Y2Co3Si5 [C2/c, #15], (11-1)-oriented surface | r2SCAN meta-GGA | surface energy 1.73 J/m2
Ba4P2O [Cmce, #64], (110)-oriented surface | r²SCAN+rVV10 | surface energy 0.67 J/m2
LiPdAg3 [I4mm] | r²SCAN+rVV10 | E_f -0.12 eV per atom
Mg4VO5 [I4/m, #87] | r²SCAN+U+rVV10 | E_f -2.86 eV per atom
CrB-type ThIr | r2SCAN meta-GGA | Fermi velocity (RMS average) 6.82 10⁵ m/s | a-axis plasma frequency 5.64 eV | plasma frequency ω_p along b 4.86 eV | c-axis plasma frequency 6.12 eV
Zr2Ir6B [Fm-3m, #225] | r2SCAN meta-GGA | ρ 17.01 g cm⁻³ | ΔE vs. competing phases -130 meV/atom | cohesion energy 7.57 eV per atom | electronic DOS g(E_F) 0.36 per eV per atom
Lu3Cu3Ga8 [Immm, #71], (012)-oriented surface | r2SCAN meta-GGA | surface energy 1.19 J/m2
Li7In2 [P-3m1], (10-10) surface | r2SCAN meta-GGA (remark: perhaps lowered by a distortion) | surface energy 0.60 J/m2
4H-SiC | HSE06 hybrid DFT | n-type Fermi surface complexity factor N_v*K* from HSE06 3.1 | HSE06 electron effective mass along the lightest direction 0.34 m_0 | effective mass m* of electrons along the axis of largest mass from the HSE06 hybrid functional 0.38 m_0 | minimum same-k energy spacing from the lowest conduction band to the next near the conduction band minimum in HSE06 0.10 eV | assured n-type complexity factor calculated with the HSE06 hybrid functional 3.1 | assured electron density-of-states effective mass (HSE06) 0.76 m_0
AgGaS2 [P3m1, #156] | r2SCAN meta-GGA | theoretical band gap 1.24 eV [measured: AgGaS2 (I-42d): band gap = 2.73 eV]
PbGaO2 [R-3m, #166] | r2SCAN meta-GGA | bulk elastic modulus 139 GPa
Dy2Pt3Si5 [Ibam, #72] | r2SCAN meta-GGA | ρ 10.33 g cm⁻³ | ΔE vs. competing phases -18 meV/atom | electronic DOS g(E_F) 0.23 per eV per atom
Ba3MgTa2O9 [P-3m1] | HSE06 hybrid DFT | theoretical lowest direct bandgap 5.06 eV
GdVO4 [I41/amd], ion: H, by: interstitial, directions: 3 | a search for hops corrected in HSE06 (with a learned potential, which alone relaxed some or all structures) | 3D migration barrier of interstitial H (HSE06) 0.559 eV
Mg3ZnTe4 [P-43m, #215] | HSEsol | magnetization M 0.00 Bohr magnetons per atom
ZnIn2S4 [R3m, #160] | r²SCAN+rVV10 | surface sulfur vacancy formation energy 1.26 eV
Sc6Sb5Te [C2/m, #12], O interstitial defect | r2SCAN meta-GGA | binding energy E_b of one inserted O atom 2.58 eV | relaxation volume Ω_rel of an interstitial oxygen atom 11.7 Å^3 | M_tot(host cell + one O atom) − M_tot(host cell) 0.00 μ_B
V5Pt [C2/m, #12] | r2SCAN meta-GGA (remark: 41% if the elements aren't told apart) | dominant facet family's share of the equilibrium crystal shape (ECS) area 18 %
Cu2SnTe3 [Cc, #9], (13-3)-oriented surface | r²SCAN+rVV10 | surface energy 0.44 J/m2
GaCrTeO6 [P4_2nm, #102] | r²SCAN+rVV10 | conduction-band density of states effective mass 0.78 m_0 | hole density-of-states effective mass 6.90 m_0 | closest approach in energy of the next band to the lowest conduction band in the vicinity of the CBM 0.75 eV | minimum directional electron effective mass 0.71 m_0 | heaviest principal electron mass 0.88 m_0 | abs(E_c↑ − E_c↓) 0.00 eV
SrHfAs2 [R-3m, #166] | r2SCAN meta-GGA | E_f -1.33 eV per atom
Pb7MgZr8O24 [P1, #1] | B3LYP | theoretical band gap 4.67 eV
In3GaSb4 [P-43m, #215], Cl interstitial defect | the study of a defect (r²SCAN+rVV10, against HSE06's band edges) | mid-gap defect formation energy in the most favourable chemical-potential limit 1.87 eV | interstitial formation energy at mid-gap (elemental reference) 0.06 eV
Pd6P [P2_1/c, #14], (012)-oriented surface | r2SCAN meta-GGA | surface energy 1.47 J/m2